Calculations on V_{P}^0 in Al3GaP4 in P-43m (32-atom cell) with GGA-PBE yield a mean outward shift of the defect site's first shell of neighbours of -0.174 Å and a largest shift of a host atom of 0.222 Å.
Calculations on Bi2Sb2As3Br3 in Cm with DFT-LDA (remark: doubtful: it includes the strain energy of another functional's geometry) yield a formation energy of -0.3 eV per atom.
Calculations on Ni4MgMnSn2 in P4/mmm with SevenNet-0 (machine-learned potential) yield an energy of mixing from Ni2MnSn and Ni2MgSn in the Fm-3m structure of -5.319 meV/atom.
Measurements on YTi2Ga4 (I4/mmm) find a = 6.712, c = 5.484 Å (diffraction). Calculations on YTi2Ga4 in I4/mmm with DFT-LDA yield a lattice constant a of 6.619 Å and a lattice constant c of 5.328 Å.
Calculations on RuNiAl2 in P4/mmm with GGA-PBE yield a bulk modulus of 175 GPa.
With GGA-PBE, we obtain for the (001) facet of Li9Al4 in C2/m (15.5 Å film) a density of states within about 0.2 eV of the Fermi level of 0.270 states/eV per atom.
Calculations on the (001) facet of HfZr3O8 in Immm (3.5 Å film) with AM05 (remark: doubtful: it includes the strain energy of another functional's geometry) yield a surface energy of 1.9 J/m².
With optB88-vdW, we obtain for V_{Zn}^0 (site 1 of 3) in MgZnO2 in P3m1 (36-atom cell) a net spin moment of the cell of 1.933 μB and a largest spin moment on one atom of 0.380 μB.
Calculations on GdYSb2 in R-3m with r2SCAN+D3(BJ) (remark: doubtful: it includes the strain energy of another functional's geometry) yield a formation energy of -1.4 eV per atom.
Calculations on a 2D sheet of Zr2SeS3 with GFN1-xTB (tight binding) yield a mean electron effective mass of 1.57 electron masses.
With GGA-PBEsol, we obtain for MgHgSe2 in P-4m2 (remark: doubtful) a mean electronic relative permittivity of 8.652 and a long-wavelength refractive index (mean over directions) of 2.941.
With TPSS, we obtain for Sr5Sb3O12 in P-1 (remark: doubtful: it includes the strain energy of another functional's geometry) a formation energy of -2.3 eV per atom.